| formula | symmetry | method | net moment [μB/atom] | measured |
|---|---|---|---|---|
| EuAuAs | P6₃/mmc | r2SCAN | 2.33 | saturation moment per atom 2.167 μB (in a saturating field, in the basal plane, 2 K, magnetisation isotherm) |